First-principles data

[DFT (PBEsol)] aluminum antimonide (AlSb) [F-43m]: ρ_calc = 4.209 g/cm^3, average nearest-neighbor distance ⟨dNN⟩ = 2.671 angstrom, a = 6.169 angstrom, shortest interatomic distance involving Al = 2.671 angstrom [observed: density 4.26 g/cm³ (cubic, 298 K), a = 6.142 Å (cubic)]
[SevenNet-0+D3(BJ) (machine-learned potential)] Sr2OI2 [Cmmm]: E_f = -2.3 eV atom⁻¹
[PBE+D3(BJ)] Ga4TeSeS2 [P3m1] (remark: doubtful: the gap is so narrow that the bands may be crossed or inverted): calculated direct gap Eg,dir = 0.068 eV
[DFT (PBE)] InGa3N4 [P3m1], on the lattice of InAl3N4: hole conductivity effective mass (directional harmonic mean) = 0.464 m0
[r2SCAN meta-GGA] ZrHfO4 [P-4m2], at 6 GPa: volume per atom = 11 Å³ per atom
[r2SCAN meta-GGA] wurtzite-derived zinc silicon nitride, +2.4% biaxial strain in the (010) plane: a = 5.363 angstrom, b = 6.163 angstrom, c-axis length = 5.146 angstrom, ρ_calc = 4.744 g/cm^3, average nearest-neighbor distance ⟨dNN⟩ = 1.823 angstrom, shortest center-to-vertex distance in the Si coordination polyhedron = 1.746 angstrom [observed: ZnSiN2 (Pna21): a = 5.246, b = 6.28, c = 5.022 Å (powder XRD, on the paper's own axes)]
[DFT (PBEsol)] K2TaBiS6 [P4/mmm], on the lattice of K2TaNbS6 (remark: doubtful): electronic density of states near the Fermi level (within about 0.2 eV) = 0.441 states/eV per atom
[DFT (PBE)] monoclinic hafnium oxide [P2_1/c]: electron effective mass m* = 1.27 m0
[r2SCAN+D4] gallium phosphide (GaP) [R-3m], +2% biaxial strain in the (11-20) plane, other dimensions held: energy difference ΔE with respect to the unstrained lattice = 10.30 meV/atom, ⟨σ∥⟩ (tension positive) = 3.927 GPa
[r2SCAN meta-GGA] Cd2SSe [Cm], Cm order with 56% unlike pairs: calculated electronic band gap = 1.3 eV
[DFT (PBEsol)] NiZnPb2 [P-3m1]: frequency of the lowest Γ-point optical mode (negative values denote imaginary frequencies) = 85.23 1/cm
[r2SCAN+rVV10] SnHfO3 [R-3], +3% biaxial strain in the (0001) plane: hole conductivity effective mass (directional harmonic mean) = 0.603 m0, energy difference ΔE with respect to the unstrained lattice = 19.50 meV/atom, ⟨σ∥⟩ (tension positive) = 6.166 GPa